First-principles data

Al2TeO6 (R3) / HSE / computed least direct gap 4.89 eV
bismuth vanadate (BiVO<sub>4</sub>) (Pmn2<sub>1</sub>, no. 31) / GGA-PBE / computed least direct gap 2.90 eV
MgMnH3 (Pm-3m) / r²SCAN / computed band gap 0.74 eV
Zr2CuSb3 (P-4m2) / r²SCAN / volume 22.2 Å³ per atom [experimental value: volume = 22.51 Å³/atom (diffraction)]
RaIn2Po4 (I422) / r²SCAN / volume 42.7 Å³ per atom
TlMnCrO<sub>4</sub> (P2<sub>1</sub>/m, no. 11) / r2SCAN+rVV10 (remark: the magnetic order is undecided) / net moment 0.43 μB per atom
K<sub>2</sub>Hg<sub>3</sub>Se<sub>4</sub> (Pbcn, no. 60) / HSE / computed least direct gap 2.13 eV / computed band gap with spin-orbit coupling 2.10 eV
LaGdAu (Pnma, no. 62) / r²SCAN / shear modulus 15 GPa / Young's modulus 40 GPa
PON (P41) / r²SCAN / net moment 0.00 μB per atom
KCaBO<sub>3</sub> (C2/c, no. 15) / r²SCAN / energy of formation -2.77 eV per atom
NiPtRh<sub>2</sub>O<sub>6</sub> (R3, no. 146) / r2SCAN+U / density 8.73 g/cm³
manganese sulfide (MnS) (P6<sub>3</sub>/mmc, no. 194) / HSE / energy of formation -1.17 eV per atom [experimental value: MnS (cubic): formation enthalpy = -214.2 kJ/mol (298 K)]
Na<sub>2</sub>Fe<sub>2</sub>MoO<sub>5</sub> (C2/m, no. 12) / r2SCAN+U / net moment 0.00 μB per atom
RbKCoO<sub>3</sub> (Cmcm, no. 63) / r2SCAN+U / net moment 0.00 μB per atom
NbMoSe<sub>2</sub>I<sub>2</sub> (Imm2, no. 44) / r2SCAN+rVV10 / energy of formation -0.75 eV per atom
CuAs<sub>2</sub>O<sub>6</sub> (P-31m, no. 162) / GGA-PBEsol / net moment 0.11 μB per atom
(CH<sub>5</sub>N)(S<sub>6</sub>)<sub>2</sub> (P1, no. 1) / HSE / computed least direct gap 2.90 eV
CeRu6B3 (P-6) / r²SCAN / density 9.90 g/cm³ / energy above competing phases 317 meV/atom / cohesive energy 6.13 eV/atom / states at Fermi level 0.98 per eV per atom
NaAlTiO<sub>4</sub> (P2<sub>1</sub>/m, no. 11), no spin / r²SCAN / volume 11.6 Å³ per atom
La<sub>3</sub>GaSbN<sub>3</sub> (P6<sub>3</sub>/m, no. 176), no spin / r2SCAN+rVV10 / density 6.43 g/cm³ / cohesive energy 5.31 eV/atom
GdZn<sub>3</sub>P<sub>3</sub> (P6<sub>3</sub>/mmc, no. 194) / r²SCAN / energy of formation -0.74 eV per atom
Ti<sub>2</sub>Ga (P6<sub>3</sub>/mmc, no. 194) / GGA-PBE / density 5.65 g/cm³ / energy above competing phases -11 meV/atom / cohesive energy 4.80 eV/atom / states at Fermi level 1.28 per eV per atom
ZrSb (P2<sub>1</sub>3, no. 198) / r²SCAN / net moment 0.00 μB per atom
Rh<sub>5</sub>Be<sub>4</sub>Ge (Cmmm, no. 65) / r²SCAN / density 9.19 g/cm³ / energy above competing phases 41 meV/atom / cohesive energy 5.26 eV/atom / states at Fermi level 0.24 per eV per atom